Simulation summary

compound; space group; system; measured; theory; remark; result
TiTa3O8; #121; -; -; WC; doubtful: the run may have ended in a false, metastable or unconverged electronic or spin state; "density of states within about 0.4 eV of the Fermi energy 0.689 states/eV per atom; spin polarization near the Fermi level 15.01 %; largest atomic spin magnetic moment 1.146 Bohr magnetons"
CrVO4-type PVO4; Cmcm; spins parallel; PVO4 (Cmcm): ordered moment = 0.8 μB (for V, at 2 K, by neutron diffraction, on a powder); LDA; -; "density of states within about 0.4 eV of the Fermi energy 0.488 states/eV per atom; spin polarization near the Fermi level 99.14 %; largest atomic spin magnetic moment 1.834 Bohr magnetons"
PbHf3In4Te4; #6; -; -; BEEF-vdW; -; density of states within about 0.4 eV of the Fermi energy 0.510 states/eV per atom
Ga3Al5N4As4; #160; -; -; GGA-PBEsol; -; density of states within about 0.4 eV of the Fermi energy 0.139 states/eV per atom
Cu9Pd2Pt; #139; I4/mmm order with 67% unlike pairs; -; GGA-PBEsol; -; "density of states within about 0.4 eV of the Fermi energy 0.404 states/eV per atom; ΔE vs. P4/mmm order -2.586 meV per atom"
Sn6Cu4AuCo; #164; at 10 GPa; -; GGA-PBEsol; -; density of states within about 0.4 eV of the Fermi energy 0.376 states/eV per atom
copper indium diselenide; #160; -; -; GGA-PBEsol; -; "density of states within about 0.4 eV of the Fermi energy 0.150 states/eV per atom; ΔE vs. P-4m2 order 46.51 meV per atom"
C8H6N2O2Te4; #2; -; -; PBEsol+D3(BJ); -; density of states within about 0.4 eV of the Fermi energy 0.097 states/eV per atom
CuCo4Se8; #216; +2.4% uniaxial strain along [001]; -; vdW-DF3-opt1; -; "density of states within about 0.4 eV of the Fermi energy 0.545 states/eV per atom; strain energy per atom 1.733 meV per atom; uniaxial normal stress (compression negative) 1.474 GPa"
Ni9Co2Fe; #123; at 4 GPa; -; HSEsol; -; "density of states within about 0.4 eV of the Fermi energy 0.288 states/eV per atom; spin polarization near the Fermi level -24.48 %; largest atomic spin magnetic moment 3.432 Bohr magnetons"
Au3CuNi2Pt6Rh4; #1; -; -; r²SCAN; -; "density of states within about 0.4 eV of the Fermi energy 0.923 states/eV per atom; spin polarization near the Fermi level -17.24 %; largest atomic spin magnetic moment 1.014 Bohr magnetons"
W3NbS7Te; #156; -; -; SCAN+rVV10; -; density of states within about 0.4 eV of the Fermi energy 0.222 states/eV per atom